Crystal & Space group & System & Method & Result & experiment \\
\hline
Ag₃PS₄ (silver thiophosphate) & I4̄3m, no. 217 & - & r2SCANh & computed smallest valence-to-conduction band separation at the same k-point 2.49 eV; theoretical density 5.11 g cm⁻³; energy above the convex hull of competing phases 98 meV/atom & Ag3PS4 (Pmn21): band gap = 2.43 eV (powder, diffuse reflectance) \\
PbMnO₃ (lead manganite) & Pnnm, no. 58 & - & DFT-r2SCAN & volume 13.5 Å3/atom & - \\
SiB₃ (silicon triboride) & P2/m, no. 10 & - & DD-r2SCANH & DD-r²SCANH direct–fundamental gap difference E_g,dir − E_g 0.04 eV & - \\
Cs2RbAlCl6 & C2/m & no spin & r2SCAN+rVV10 & formation enthalpy -2.20 eV per atom & - \\
Yb₂Ta₂WGe₄ & P2₁/c, no. 14 & - & DFT-r2SCAN & theoretical density 12.14 g cm⁻³; cohesive energy (E_coh) 5.34 eV per atom; density of states at the Fermi energy 0.813 per eV per atom & - \\
NaFe₂AsN & Cmcm, no. 63 & - & DFT-r2SCAN & highest magnetic moment on any atom 2.44 Bohr magnetons; saturation magnetic polarisation J_s 0.00 T; abs((N_↑ − N_↓)/(N_↑ + N_↓)) at E_F 0.0 %; E(lowest non-FM order) − E(FM) -386 meV per magnetic atom & - \\
LiGaO₂ (lithium gallate) & Cmc2₁, no. 36 & nonmagnetic calculation & r2SCAN+U & formation enthalpy -2.22 eV per atom & - \\
BiAs2Te3I3 & P31m & - & DFT-r2SCAN & net spin moment 0.00 μ_B/atom & - \\
CaTa₂O₆ (calcium metatantalate) & Pmc2₁, no. 26 & gap: HSE06, wavelength: 589, thickness: 500 & r2SCAN with independent particles and HSE06's gap, where absorption reaches 1 per μm & optical absorption edge taken at α = 1 μm⁻¹ 4.88 eV & - \\
Li₂V₅F₁₂ & R3̄, no. 148 & - & r2SCAN+rVV10 & formation enthalpy -2.99 eV per atom & - \\
Fe₂UO₆ & P3̄1m, no. 162 & - & DFT-r2SCAN & volume 11.4 Å3/atom & - \\
K2Ni2CoF9 & P3m1 & - & r2SCAN+U fit to orders, Monte Carlo & antiferromagnetic ordering temperature T_N by total-energy mapping 305 K & - \\
Ni3TeO6 & R-3 & - & r2SCAN+U & highest magnetic moment on any atom 1.72 Bohr magnetons; saturation magnetic polarisation J_s 0.00 T; E(lowest non-FM order) − E(FM) -7 meV per magnetic atom & Ni3TeO6 (R3): ordered moment = 2.03 μB (for Ni, neutron powder diffraction) \\
CuTa₂S₄ & Pmc2₁, no. 26 & - & r2SCAN+rVV10 & theoretical density 7.34 g cm⁻³; energy above the convex hull of competing phases -6 meV/atom; cohesive energy (E_coh) 5.83 eV per atom; density of states at the Fermi energy 0.29 per eV per atom & - \\
CsCrF3 & I4/mcm & - & DFT-HSE06 & decrease in HSE06 E_g on switching to the FM configuration 0.73 eV; FM-state bandgap (HSE06) 3.62 eV & - \\
Rb₂PbF₆ (rubidium hexafluoroplumbate) & P3̄m1, no. 164 & - & PBEsol, harmonic & lowest non-acoustic phonon frequency at Γ using the PBEsol functional (negative values denote imaginary modes) -13 cm-1; highest Γ-point phonon frequency without LO-TO splitting (PBEsol) 491 cm-1; PBEsol-calculated frequency of the lowest-lying cell-doubling phonon (negative for an unstable mode) 34 cm-1; PBEsol highest phonon frequency ω_max 499 cm-1 & - \\
Rb₂PtBr₆ (rubidium hexabromoplatinate) & P6₃mc, no. 186 & - & r2SCAN+rVV10 & volume 30.8 Å3/atom & - \\
(H₃O)AlF₄ & C2/m, no. 12 & - & r2SCAN+rVV10 & net spin moment 0.00 μ_B/atom & - \\
Sr₃Mn₂Sb₂Te₂ & P3̄m1, no. 164 & - & DFT-r2SCAN & highest magnetic moment on any atom 4.28 Bohr magnetons; saturation magnetic polarisation J_s 0.00 T; E(lowest non-FM order) − E(FM) -206 meV per magnetic atom & - \\
FeAl₃ (iron trialuminide) & P4₂/mnm, no. 136 & - & DFT-r2SCAN & theoretical density 3.73 g cm⁻³; energy above the convex hull of competing phases 10 meV/atom; cohesive energy (E_coh) 4.07 eV per atom & FeAl3 (C2/m): density = 3.896 g/cm³ \\
FeNi₂Pt & P4/mmm, no. 123 & - & r2SCAN+rVV10 & net spin moment 1.33 μ_B/atom & - \\
NaSbS₂ (sodium antimony disulfide) & C2, no. 5 & - & r2SCAN+rVV10 & volume 23.4 Å3/atom & NaSbS2 (P-1): volume = 23.95 Å³/atom (diffraction) \\
Ti₄Ag & I4/mmm, no. 139 & nonmagnetic calculation & DFT-r2SCAN & formation enthalpy 0.02 eV per atom & - \\
Cu₆S₅ & P3̄m1, no. 164 & - & DFT-r2SCAN & net spin moment 0.11 μ_B/atom & - \\